- BaSrZrNbO6 [F-43m]: SevenNet-0 (machine-learned potential) mean atomic volume 14.5 Å3/atom
- Sn5S4Se [I4/mmm]: rSCAN mean atomic volume 25.0 Å3/atom
- PdNiAuZn [F-43m]: GGA-PBE mean atomic volume 14.5 Å3/atom
- HfCo2Si [P4/mmm], +1% uniaxial strain along [110]: GGA-PBEsol mean atomic volume 12.5 Å3/atom
- NaLaSn2O6 [Fm-3m]: r²SCAN mean atomic volume 13.1 Å3/atom
- germanium: PET-OMAD-S (machine-learned potential) mean atomic volume 22.8 Å3/atom [observed: volume 22.64 Å³/atom (298 K, diffraction)]
- ZrTiGe2 [Pmma]: GGA-PBE mean atomic volume 18.0 Å3/atom
- Cd2Zn2S3Se [R3m], +1.5% uniaxial strain along [0001]: r²SCAN mean atomic volume 23.3 Å3/atom
- Zr3TiSe8 [Pmm2]: MACE-MPA-0 (machine-learned potential) (remark: doubtful: it relaxed to a cell whose proportions differ from the given one's by over 8%) mean atomic volume 30.8 Å3/atom
- Pt2CuAl [P4/mmm], -1% biaxial strain in the (100) plane: GGA-PBE mean atomic volume 14.0 Å3/atom
- cubic gadolinia: MACE-MPA-0 (machine-learned potential) mean atomic volume 16.0 Å3/atom [observed: volume 15.70 Å³/atom (diffraction)]
- ZrCoP [F-43m]: SevenNet-0 (machine-learned potential) mean atomic volume 15.7 Å3/atom
- InAlN2 [P3m1]: PET-OMat-S (machine-learned potential) mean atomic volume 13.2 Å3/atom
- CaMnPb [P4/nmm]: GGA-PBEsol (remark: not the ground state) mean atomic volume 24.8 Å3/atom
- Zr6FeTe2 [P-62m], -3% uniaxial strain along [1-100]: GGA-PBEsol mean atomic volume 20.3 Å3/atom
- GaAlN2 [P3m1]: PET-OMAD-S (machine-learned potential) mean atomic volume 10.9 Å3/atom